{"formula": "Na2YBiS4", "sg": "C2", "xc": "r2SCAN+rVV10", "cell volume per atom [Å³ per atom]": 22.5}
{"formula": "ordered Rb1.5K0.5O", "sg": "R3m", "xc": "DFT-HSE06", "magnetic moment [μ_B/atom]": 0.00}
{"formula": "As1 Ca1 Na1", "sg": "F-43m", "xc": "r2SCAN with spin-orbit coupling", "VB-edge spin splitting Δv from r2SCAN [meV]": 0.000, "r2SCAN Rashba coefficient αR at the valence band maximum [eV Å]": 0.00, "conduction-band-edge spin splitting calculated with r²SCAN [meV]": 0.000, "r²SCAN conduction-band-edge Rashba constant [eV Å]": 0.00, "valence-band-edge valley splitting calculated with r²SCAN [meV]": 0.000}
{"formula": "F4 K1 Ti1", "sg": "Cmcm", "xc": "r2SCAN+U", "density ρ [g/cm³]": 2.85, "E_hull (compound itself excluded from the hull) [meV/atom]": -18}
{"formula": "Cl3 Cr1 Cs1", "sg": "C2/c", "xc": "r2SCAN+U", "E_f [eV/atom]": -1.78}
{"formula": "Li3 Mo2 N4", "sg": "Pmc21", "xc": "DFT-r2SCAN", "magnetic moment [μ_B/atom]": 0.00}
{"formula": "α-GeSe", "xc": "DFT-PBE", "cell volume per atom [Å³ per atom]": 24.6, "measured": "volume = 22.57 Å³/atom (diffraction)"}
{"formula": "Pa1 S3 Tl1", "sg": "Fd-3m", "xc": "DFT-HSE06", "theoretical direct gap Eg^dir [eV]": 2.50}
{"formula": "Ga1 Mn3 N1", "sg": "R-3m", "xc": "DFT-PBE", "density ρ [g/cm³]": 7.51, "E_hull (compound itself excluded from the hull) [meV/atom]": -75, "energy of cohesion [eV/atom]": 4.21, "total DOS at the Fermi energy [per eV per atom]": 0.65}
{"formula": "K2 Ni2 O3", "sg": "I4/mmm", "xc": "DFT-r2SCAN", "cell volume per atom [Å³ per atom]": 21.5}
{"formula": "Nb3 O9 Pb2", "sg": "P4/mmm", "xc": "DFT-r2SCAN", "cell volume per atom [Å³ per atom]": 13.8}
{"formula": "CsIrO4", "sg": "I41/amd", "xc": "DFT-HSE06", "theoretical direct gap Eg^dir [eV]": 1.74}
{"formula": "ilmenite-type TlSbO3", "xc": "HSE06 with spin-orbit coupling", "HSE06+SOC band gap [eV]": 3.18, "valence-band-edge spin splitting calculated with HSE06 [meV]": 0.000, "Rashba spin-orbit coupling parameter at the top of the valence band in HSE06 [eV Å]": 0.00, "CB-edge spin splitting Δc from HSE06 [meV]": 0.000, "Rashba parameter at the conduction band minimum (HSE06) [eV Å]": 0.00, "valley splitting Δv of the valence band edge at the HSE06 level [meV]": 0.000}
{"formula": "Cs4 F12 Mn3", "sg": "Cmmm", "xc": "r2SCAN+U", "cell volume per atom [Å³ per atom]": 17.6}
{"formula": "Ag1 Rb2 Se4 Ta1", "sg": "Fddd", "xc": "r2SCAN+rVV10", "magnetic moment [μ_B/atom]": 0.00}
{"formula": "Cr2 Ir3", "sg": "P-3m1", "xc": "DFT-r2SCAN", "density ρ [g/cm³]": 16.37, "E_hull (compound itself excluded from the hull) [meV/atom]": 80, "energy of cohesion [eV/atom]": 5.83, "total DOS at the Fermi energy [per eV per atom]": 0.86}
{"formula": "ordered Rb0.2Na0.2Li0.6Br", "sg": "P21", "xc": "DFT-PBE", "E_f [eV/atom]": -1.58}
{"formula": "Ba2 Bi1 Eu1 O6", "sg": "R-3", "xc": "DFT-r2SCAN", "theoretical VBM–CBM gap [eV]": 0.33}
{"formula": "Co3 I1 La2", "sg": "P-3m1", "xc": "DFT-r2SCAN", "remark": "the magnetic order is undecided", "largest atom-resolved magnetic moment [μB]": 2.00, "volume magnetization μ0M [T]": 0.00, "unsigned degree of spin polarisation at EF [%]": 0.0, "energy change from FM to the most stable non-FM ordering [meV per magnetic atom]": -1}
{"formula": "Ba1 O1 Ra1 Se1", "sg": "P4/nmm", "xc": "DFT-r2SCAN", "cell volume per atom [Å³ per atom]": 30.9}
{"formula": "O4 Pb1 S1", "sg": "I41/amd", "xc": "DFT-r2SCAN", "density ρ [g/cm³]": 5.71, "energy of cohesion [eV/atom]": 4.39, "measured": "O4 Pb1 S1 (Pnma): density = 6.34 g/cm³ (given as specific gravity), cohesive energy = 2390.4 kJ/mol, or 4.1291 eV per atom (298 K)"}
{"formula": "Fe1 I3", "sg": "C2/m", "xc": "r2SCAN+rVV10", "cell volume per atom [Å³ per atom]": 41.8}
{"formula": "B2 Eu1 Hf1 O6", "sg": "R-3", "xc": "the free ion's multiplets", "μ_eff (free f ion, 300 K) [μB]": 7.9}
{"formula": "Ca4 Co3 H19 Mg4", "sg": "R3m", "xc": "DFT-r2SCAN", "E_f [eV/atom]": -0.47}
{"formula": "Ba1 Be1 Ge1 O4", "sg": "Cm", "xc": "DFT-HSE06", "theoretical direct gap Eg^dir [eV]": 5.88}
{"formula": "I12 La6 Na1 Os1", "sg": "R-3", "xc": "r2SCAN+rVV10", "density ρ [g/cm³]": 5.16, "E_hull (compound itself excluded from the hull) [meV/atom]": -14, "energy of cohesion [eV/atom]": 4.18}
{"formula": "Li3Ni2CuSi2", "sg": "P-4m2", "xc": "DFT-r2SCAN", "magnetic moment [μ_B/atom]": 0.00}
{"formula": "Ta2Ni2In", "sg": "P4/mbm", "xc": "DFT-r2SCAN", "cell volume per atom [Å³ per atom]": 15.3}
{"formula": "alpha-Na2Ti3Cl8", "xc": "DFT-PBE", "E_f [eV/atom]": -1.55}
{"formula": "Hf1 Pt1", "sg": "Pmma", "xc": "DFT-PBE", "density ρ [g/cm³]": 16.74, "E_hull (compound itself excluded from the hull) [meV/atom]": 141, "energy of cohesion [eV/atom]": 6.95, "total DOS at the Fermi energy [per eV per atom]": 0.87}
{"formula": "MnCrSe2Br", "sg": "Pnma", "xc": "r2SCAN+rVV10", "remark": "the magnetic order is undecided", "magnetic moment [μ_B/atom]": 1.60}
{"formula": "Au1 I4 Li1", "sg": "P21/c", "xc": "HSE06+D3", "theoretical VBM–CBM gap [eV]": 1.11}